Calculated properties

Hf3S2Se2Te2 (C2)
functional: rev-vdW-DF2
computed gap between filled and empty levels: 0.116 eV

Y5In3 (C2/c), Zr_Y defect (6-fold site), 1/20 substitution
functional: HSE06
remark: doubtful: the average over energy may be far from the value at the Fermi level itself, and can even change the other way
density of states within about 0.4 eV of the Fermi level: 0.610 states/eV per atom

Cs4STe (R-3m)
functional: PBEsol
remark: doubtful: it relaxed to a cell whose proportions differ from the given one's by over 8%
volume: 49.7 Å³ per atom

SrNbO3 (Pnma)
functional: PBEsol
volume: 12.9 Å³ per atom
experiment: volume = 13.07 Å³/atom (diffraction)

Ca2AgCu3P4 (P-4m2), Sb_P defect (site 3 of 3), with 25% antimony
functional: PBEsol
reflectance at 589 nm: 42.99 %
extinction coefficient at 589 nm: 2.207
refractive index at 193 nm: 1.470
extinction coefficient at 193 nm: 1.921

Pd4Te (P-421c), (001)-oriented surface, t_film = 11.5 Å
functional: HSE06
remark: doubtful: it includes the strain energy of another functional's geometry
surface energy: 1.19 J/m²

Sr2ZnO3 (C2/c), (001)-oriented surface, t_film = 5.9 Å
functional: r2SCAN+D3(BJ)-ATM
electron affinity: 2.15 eV

Tl2ZrBr6 (C2/m), Cd_Tl defect, 1/8 substitution
functional: r2SCAN
substitution energy: 1.67 eV